Computed values

## Sr3SiO in Pnma, holes
HSE06+SOC results
Seebeck coefficient at 300 K and a carrier concentration of 1e+21 cm⁻³: 25 μV/K

## BeZnGe2As4 in I-4
r2SCAN meta-GGA results
rms atomic displacement of beryllium per Cartesian direction at 0 K: 0.069 Å
rms atomic displacement of zinc per Cartesian direction at 0 K: 0.045 Å
rms atomic displacement of germanium per Cartesian direction at 0 K: 0.040 Å
rms atomic displacement of arsenic per Cartesian direction at 0 K: 0.040 Å

## Y$_{5}$Pt$_{2}$Ag in No. 140
r2SCAN meta-GGA results
V$_{zz}$(Pt): 9.82 ×10²¹ V/m²
EFG asymmetry (Pt): 0.61
V$_{zz}$(Ag): 2.01 ×10²¹ V/m²

## NbAu2Zn in P4/mmm
r2SCAN meta-GGA results
Au quadrupolar coupling constant C$_{Q}$ (absolute value): 16.9 MHz
max. NQR freq. (Au): 8.47 MHz

## ScCo$_{4}$Sn$_{6}$ in No. 121
r2SCAN+SOC results
orbital magnetic moment of scandium with spins along c: 0.005 Bohr magnetons
orbital moment per Sc atom (M ∥ a): -0.008 Bohr magnetons

## Ba2GeS4 in Pnma, holes
HSE06+SOC results
maximum power factor divided by relaxation time at 300 K with a Seebeck coefficient magnitude of at least 100 μV/K: 14 ×10¹⁰ W/(m K² s)

## TiNiRhPd in No. 47
r2SCAN+SOC results
MAE per unit volume: 0.16 MJ/m³
magnetocrystalline energy: 0.054 meV per magnetic atom

## YRuIr$_{2}$B in No. 123
r2SCAN meta-GGA results
B quadrupolar coupling constant C$_{Q}$ (absolute value): 0.103 MHz
max. NQR freq. (B): 0.052 MHz

## BaPd$_{2}$S$_{4}$ in No. 11, hole-type charge carriers
HSE06+SOC results
Seebeck coefficient at 300 K and a carrier concentration of 1e+18 cm⁻³: 663 μV/K
Seebeck coefficient at 300 K and a carrier concentration of 1e+19 cm⁻³: 464 μV/K
Seebeck coefficient at 300 K and a carrier concentration of 1e+20 cm⁻³: 267 μV/K
Seebeck coefficient at 300 K and a carrier concentration of 1e+21 cm⁻³: 88 μV/K

## Mg$_{4}$IrIn$_{3}$ in No. 123
r2SCAN meta-GGA results
V$_{zz}$(Ir): 21.3 ×10²¹ V/m²
EFG asymmetry (Ir): 0.00
Ir quadrupolar coupling constant C$_{Q}$ (absolute value): 419 MHz
max. NQR freq. (Ir): 210 MHz

## Ca$_{3}$LaCo$_{8}$P$_{8}$ in No. 123
r2SCAN+SOC results
orbital magnetic moment of lanthanum with spins along c: -0.006 Bohr magnetons
orbital moment per La atom (M ∥ a): 0.003 Bohr magnetons

## rhombohedral germanium telluride
rVV10 results
bulk modulus B$_{0}$: 34 GPa
measured: bulk modulus 35 GPa (synchrotron powder XRD in a diamond anvil cell)

## zinc orthotitanate in No. 227, n-type carriers
HSE06+SOC results
Seebeck coefficient at 600 K and a carrier concentration of 1e+18 cm⁻³: -851 μV/K
Seebeck coefficient at 600 K and a carrier concentration of 1e+19 cm⁻³: -653 μV/K
Seebeck coefficient at 600 K and a carrier concentration of 1e+20 cm⁻³: -454 μV/K
Seebeck coefficient at 600 K and a carrier concentration of 1e+21 cm⁻³: -257 μV/K

## La$_{2}$TaIr$_{3}$Si$_{4}$ in No. 115
r2SCAN meta-GGA results
Ta quadrupolar coupling constant C$_{Q}$ (absolute value): 820 MHz
max. NQR freq. (Ta): 176 MHz

## Sn$_{2}$VF$_{6}$ in No. 15
r2SCAN+SOC results
orbital moment per V atom for M ∥ [1 0 0.12]: -0.029 Bohr magnetons

## Ga$_{2}$AsSb(001)/TiN interface
r2SCAN with HSE06 band edges results
remark: this method failed a lab check: a barrier's change between two contacts on one III–V crystal; this method failed a lab check: a barrier's change between two nitrides or other such compounds on Si or Ge
n-type barrier height: 0.39 eV
p-type barrier height: 0.02 eV

## P63/mmc Zr2N2S(0001) on R-3m GeSb2Te4(0001)
r2SCAN+rVV10 with HSE06 band edges results
remark: this method missed its lab check
conduction band offset (film relative to the substrate): 0.43 eV

## Na$_{5}$IrO$_{6}$ in No. 12
r2SCAN meta-GGA results
magnon stiffness: 135 meV Å²
exchange constant A: 0.76 pJ/m

## PbZrS$_{3}$ in No. 62
HSE06+SOC results
undoped electrical conductivity over relaxation time along the a axis at 900 K: 4.3e-05 ×10¹⁸ per Ω m s
intrinsic electrical conductivity in the b direction divided by the relaxation time at 900 K: 8.9e-05 ×10¹⁸ per Ω m s
c-axis electrical conductivity per relaxation time σ/τ of the undoped material at 900 K: 1e-05 ×10¹⁸ per Ω m s

## Sc$_{2}$Rh$_{4}$Ir$_{2}$C in No. 139, 193Ir Mössbauer parameters
r2SCAN meta-GGA results
quadrupolar splitting for Ir: -1.67 mm/s
V$_{zz}$(Ir): -10.8 ×10²¹ V/m²
EFG asymmetry (Ir): 0.00

## Mg$_{2}$ZnRuO$_{6}$ in No. 146
r2SCAN meta-GGA results
r.m.s. amplitude of thermal vibration of Mg along the c-axis at T = 298 K: 0.081 Å
rms thermal displacement of Mg atoms normal to the c axis at 298 K: 0.077 Å
r.m.s. amplitude of thermal vibration of Zn along the c-axis at T = 298 K: 0.102 Å
rms thermal displacement of Zn atoms normal to the c axis at 298 K: 0.079 Å
r.m.s. amplitude of thermal vibration of Ru along the c-axis at T = 298 K: 0.062 Å
rms thermal displacement of Ru atoms normal to the c axis at 298 K: 0.061 Å

## La5Pd5Pt2 in C2/m
r2SCAN meta-GGA results
V$_{zz}$(Pt): 28.3 ×10²¹ V/m²
EFG asymmetry (Pt): 0.56

## Ca$_{2}$Cu$_{4}$AuGe$_{3}$ in No. 115
r2SCAN meta-GGA results
Au quadrupolar coupling constant C$_{Q}$ (absolute value): 201 MHz
max. NQR freq. (Au): 101 MHz

## Na$_{2}$PaIrO$_{6}$ in No. 12
r2SCAN meta-GGA results
density of states at the Fermi level with spin-orbit coupling: 0.18 per eV per atom